Computed values

Task: estimate the DFT-r2SCAN result for 57R-SiC (remark: doubtful: it includes the strain energy of another functional's geometry).
Answer: E_f -0.4 eV/atom
In experiments on SiC (cubic, beta, F-43m), the formation enthalpy is -65.3 kJ/mol (298.15 K).

Q: What does DFT-PBEsol give for MgNi2Sn (space group Fm-3m) (remark: doubtful: it includes the strain energy of another functional's geometry)?
A: The E_f is -0.3 eV/atom.

Task: estimate the LAK result for Al5P2As2Sb (space group R3m) (remark: doubtful: it includes the strain energy of another functional's geometry).
Answer: E_f -0.5 eV/atom

Q: What does SCAN give for orthorhombic RuTe2 (remark: doubtful: it includes the strain energy of another functional's geometry)?
A: The E_f is -0.4 eV/atom.
Experimentally, RuTe2 (pyrite type, Pa-3) has a formation enthalpy of -179 kJ/mol (298 K).

Q: What does LAK give for GeBi2In2Se7 (space group P-3m1) (remark: doubtful: it includes the strain energy of another functional's geometry)?
A: The E_f is -0.4 eV/atom.

Q: What does PBE+U give for MnRu2O4 (space group I41/amd)?
A: The E_f is -1.4 eV/atom.

Task: estimate the DFT (LDA) result for HgZnS2 (space group P3m1).
Answer: E_f -0.7 eV/atom

Q: What does DFT-r2SCAN give for HfTaSi4 (space group F222) (remark: doubtful: it includes the strain energy of another functional's geometry)?
A: The E_f is -0.5 eV/atom.

Task: estimate the r²SCAN+D3(BJ)-ATM result for Cs2SnBrI5 (space group I4mm).
Answer: E_f -1.4 eV/atom

Task: estimate the SevenNet-l3i5+D3(BJ) (machine-learned potential) result for ZrTiO4 (space group Cmmm).
Answer: E_f -3.2 eV/atom
Experimentally, ZrTiO4 (orthorhombic alpha-PbO2 type, disordered, Pbcn) has a formation enthalpy of -2015 kJ/mol (powder, 298 K, oxide-melt solution calorimetry with tabulated oxide enthalpies).

Task: estimate the PBEsol+D3 result for AlInN2 (space group P2/m) (P2/m order with 56% unlike pairs) (remark: doubtful: it includes the strain energy of another functional's geometry).
Answer: E_f -0.7 eV/atom

Task: estimate the MACE-MPA-0 (machine-learned potential) result for SiGe (space group Pmc21).
Answer: E_f 0.0 eV/atom

Q: What does DFT-PBE give for NiAs-type PtBi (space group P63/mmc) (remark: doubtful: it includes the strain energy of another functional's geometry)?
A: The E_f is -0.3 eV/atom.

Task: estimate the DFT-PBE result for Pb2ZrNbO6 (space group P4/mmm) (remark: doubtful: it includes the strain energy of another functional's geometry).
Answer: E_f -2.2 eV/atom

Q: What does DFT-PBEsol give for AgZn (space group R-3m)?
A: The E_f is 0.0 eV/atom.
Experimentally, AgZn (phase not stated) has a formation enthalpy of -14.2 kJ/mol, or -0.0737 eV/atom (298 K).

Task: estimate the DFT-PBEsol result for CoFe (space group Cmmm).
Answer: E_f 0.0 eV/atom

Task: estimate the RPBE result for ScGe2NbO6 (space group Amm2) (remark: doubtful: it includes the strain energy of another functional's geometry).
Answer: E_f -2.1 eV/atom

Task: estimate the SCAN result for Sn2Si2CGe3 (space group R3m).
Answer: E_f 0.5 eV/atom

Q: What does SCAN give for Pb2ScTaO6 (space group P4/mmm) (remark: doubtful: it includes the strain energy of another functional's geometry)?
A: The E_f is -2.6 eV/atom.

Q: What does SevenNet-l3i5+D3(BJ) (machine-learned potential) give for Cu2ZnSnS3Se (space group P1) (P1 order with 42% unlike pairs)?
A: The E_f is -0.5 eV/atom.

Q: What does DFT-r2SCAN give for BaPbHfZrO6 (space group Pmmm) (remark: doubtful: it includes the strain energy of another functional's geometry)?
A: The E_f is -3.2 eV/atom.

Task: estimate the DFT-PBEsol result for HfZr4N5 (space group I4/m).
Answer: E_f -2.0 eV/atom

Q: What does vdW-DF-cx give for BaCaHf2O6 (space group Amm2)?
A: The E_f is -3.7 eV/atom.

Q: What does PBE+U give for Li3MnF7 (space group R3m)?
A: The E_f is -2.9 eV/atom.

Task: estimate the PET-OMAD-S (machine-learned potential) result for SrC2N2Se2 (space group C2/c).
Answer: E_f -0.3 eV/atom

Task: estimate the SevenNet-l3i5 (machine-learned potential) result for Ti4CrN5 (space group I4/m).
Answer: E_f -1.5 eV/atom

Q: What does PET-MAD-S 1.6 (machine-learned potential) give for Ag2SeBr6 (space group Fm-3m)?
A: The E_f is -0.2 eV/atom.

Task: estimate the DFT-r2SCAN result for SiSn (space group P63mc).
Answer: E_f 0.2 eV/atom

Q: What does PBE+D3(BJ) give for BiTaTe4 (space group P2/m)?
A: The E_f is -0.2 eV/atom.

Q: What does DFT-PBEsol give for Ba2BeO3 (space group Cmce)?
A: The E_f is -2.7 eV/atom.

Q: What does DFT (LDA) give for Ru2CoNiSi8 (space group C2/m) (remark: doubtful: it includes the strain energy of another functional's geometry)?
A: The E_f is -0.4 eV/atom.

Q: What does MACE-MPA-0 (machine-learned potential) give for Sn3SSe5 (space group P3m1) (remark: doubtful: it includes the strain energy of another functional's geometry)?
A: The E_f is -0.3 eV/atom.